First-principles data

At the DFT-PBEsol level, Mg3Al2O6 in R3m, #160 shows a lowest optical phonon at the zone centre (negative if imaginary) of 80.53 cm⁻¹, a mean electronic relative permittivity of 3.195, a long-wavelength refractive index (mean over directions) of 1.787 and a birefringence (extraordinary less ordinary index) of -0.022.
At the DFT (r2SCAN) level, Ca2Pd3AgSn4 in P-4m2, #115 shows a formation energy of -0.59 eV per atom.
According to DFT-PBEsol, BaAlInPo4 in I222, #23 has a median energy of the optical transitions of 3.114 eV.
At the DFT-PBEsol level, V4RhPt in F-43m (+3.6% biaxial strain in the (001) plane, other dimensions held) shows a density of states within about 0.2 eV of the Fermi level of 1.000 states/eV per atom, an energy relative to the unstrained cell of 46.94 meV/atom and a mean in-plane stress, positive in tension of 14.74 GPa.
According to SCAN, Ca2AgAuAs2 in P-6m2, #187 (remark: doubtful: it includes the strain energy of another functional's geometry) has a formation energy of -0.95 eV per atom.
According to rVV10, V2Sn3Se10 in P-3m1, #164 has a magnetic moment of 0.15 μB per atom.
According to hybrid DFT (HSE06), PtCo4Ni3 in Pmm2 has a volume of 12.2 Å³ per atom.
According to hybrid DFT (HSE06), LaMo2Si2C in P4/mmm, #123 (remark: doubtful: it includes the strain energy of another functional's geometry) has a formation energy of -0.53 eV per atom.
At the RPA@r2SCAN level, MoRhCu4 in F-43m shows a formation energy of 0.12 eV per atom.
At the mBEEF level, gallium oxide in Pnma, #62 (in the Sc2O3 lattice) shows a calculated smallest direct gap of 1.621 eV. Experimentally, unstrained Ga2O3 (β, C2/m) has a smallest direct gap of 4.9 eV (ARPES).
At the DFT (LDA) level, MnAu5Sb in P4/mmm, #123 shows a lowest optical phonon at the zone centre (negative if imaginary) of 50.28 cm⁻¹.
According to DFT-PBEsol, CuGeSiP3 in Cc (remark: doubtful: the gap is so narrow that the bands may be inverted) has an electron effective mass of 0.28 electron masses.
According to DFT-PBEsol, V6WCr in P4/mmm has a density of states within about 0.2 eV of the Fermi level of 1.405 states/eV per atom.
According to DFT (LDA), C6H5FN2 in P-1, #2 (remark: doubtful) has a hole mass (harmonic mean over directions) of 4.633 m_e.
According to TPSSh, C22H17N in C2, #5 (at 3 GPa) has a calculated band gap of 3.40 eV.
At the SCAN level, TiTa2Se4 in C2/m, #12 shows a density of states within about 0.2 eV of the Fermi level of 0.491 states/eV per atom, a spin polarisation near the Fermi level of 38.15 % and a largest spin moment on one atom of 1.157 μB.
At the DFT-PBEsol level, yttrium tantalate in P-4m2, #115 (at 2.5 GPa) (remark: without LO-TO splitting) shows a highest zone-center phonon of 675 cm⁻¹. Experiment gives YTaO4 (C2/c) at ambient pressure a highest zone-centre phonon of 825 cm⁻¹ (powder, Raman at room temperature).
At the B1WC level, BaScGeF in P4/nmm, #129 shows a calculated smallest direct gap of 1.615 eV.
According to DFT-PBEsol, A15 Ti3Ir in Pm-3n, #223 (+1% [001] uniaxial strain) has a volume of 15.2 Å³ per atom. In the lab, unstrained Ti3Ir (Pm-3n) shows a volume of 15.64 Å³/atom (diffraction).
At the LDA (VWN) level, In3PAs2 in Imm2 shows a calculated band gap of 0.00 eV. Experimentally, In3PAs2 (alloy, F-43m) has a band gap of 0.7 eV (0 K, transmission edge and photoluminescence).
At the r2SCAN+D3(BJ) level, HfW2S8 in P-3m1, #164 (remark: doubtful) shows a hole mass (harmonic mean over directions) of 0.774 m_e.
According to TPSSh, InSiO3 in P-31m (-3% uniaxial strain along [1-100]) has a calculated smallest direct gap of 3.294 eV.
According to DFT (r2SCAN), ordered Si2.5Sn1.5C in Cm, #8 (ε = +2% along [010], all other strain components zero) has a density of states within about 0.2 eV of the Fermi level of 0.205 states/eV per atom.
At the hybrid DFT (HSE06) level, Mg2TeO5 in C2/c, #15 shows a calculated band gap of 4.39 eV.